r2SCAN+SOC run on ScPS2 (C2/c) finished: calculated band gap = 0.00 eV
PET-OMat-S (machine-learned potential) run on Pd2CuIn2 (I4/mmm) (remark: without LO-TO splitting) finished: top optical phonon = 156 cm-1
HSE06 run on monoclinic Na4K2I5Cl (C2/m), under +1.2% shear between [010] and [001] finished: mean distance to the nearest neighbour = 3.165 Å, shortest distance from K to its first shell of neighbours = 3.090 Å, longest distance from K to its first shell of neighbours = 3.486 Å
HSE06+D3 run on monoclinic C2H6O6 (P21/c), at 1.5 GPa finished: lowest optical phonon at the zone centre (negative if imaginary) = 69.29 cm⁻¹
r²SCAN run on orthorhombic Cd4AsSe2I (Ama2) finished: hole mass (harmonic mean over directions) = 0.162 m_e, energy relative to the I-42m order = 6.265 meV/atom
HSE06 run on L12 TiPd3, under uniaxial strain of -3.6% in the [111] direction, other dimensions fixed finished: calculated band gap = 0.00 eV
PET-OMat-S (machine-learned potential) run on tetragonal ordered TaVSi2As1.5P0.5 (I4mm) finished: bulk modulus = 159 GPa
vdW-DF3-opt2 run on orthorhombic Ag7Al (Pmmm) finished: energy of formation = -0.03 eV/atom
PET-OMat-S (machine-learned potential) run on trigonal MgLaCo2Sb2 (P-3m1) finished: energy of formation = -0.48 eV/atom
HSE06 run on Fe6CGe2 (P-62m) (remark: doubtful: the cell isn't fully relaxed) finished: energy of formation = 0.14 eV/atom
r²SCAN run on MoGa2 (P6222) finished: volume = 17.9 Å³/atom
PBEsol run on trigonal GeC (P3m1), in the SiC lattice finished: calculated band gap = 0.00 eV
r2SCAN+rVV10 run on rhombohedral Ag2RuBr6 (R-3) finished: largest spin moment on one atom = 1.162 μB
r²SCAN run on MgRuCuZn (Pmmm) finished: energy of formation = -0.09 eV/atom
GLLB-SC run on t-Se finished: calculated smallest direct gap = 1.684 eV; vs experiment: smallest direct gap 1.95 eV (at an unstated temperature)
r²SCAN run on rhombohedral ordered ZnS0.6Se0.4 (R3m), -2.25% strain applied along the [0001] axis finished: hole mass (harmonic mean over directions) = 0.424 m_e, energy relative to the unstrained cell = 4.075 meV/atom, uniaxial stress, positive in tension = -2.654 GPa
HSE12s run on tetragonal TaPd (P4/mmm) finished: lowest optical phonon at the zone centre (negative if imaginary) = 124.1 cm⁻¹
PBEsol run on monoclinic Ta2NbW2Si4 (C2/m) finished: density of states within about 0.2 eV of the Fermi level = 0.467 states/eV per atom
r²SCAN run on monoclinic Hf6SiGe5 (C2) finished: mean distance from the Hf site to its 7 nearest neighbours = 2.792 Å
vdW-DF-C09 run on tetragonal Y2Ni4AlSi3 (P-4m2), under biaxial strain of +1.6% in the (001) plane (remark: doubtful) finished: density of states within about 0.2 eV of the Fermi level = 0.531 states/eV per atom
r²SCAN run on Al7P4As3 (R3m) finished: volume = 21.5 Å³/atom
MS-PBEl run on Ti2Al (Cmcm) finished: calculated band gap = 0.00 eV
SevenNet-l3i5 (machine-learned potential) run on LaBiIn2O6 (P-6m2) (remark: without LO-TO splitting) finished: top optical phonon = 570 cm-1
r²SCAN run on vacancy-ordered double perovskite Rb2PtCl6 (remark: without LO-TO splitting) finished: top optical phonon = 338 cm-1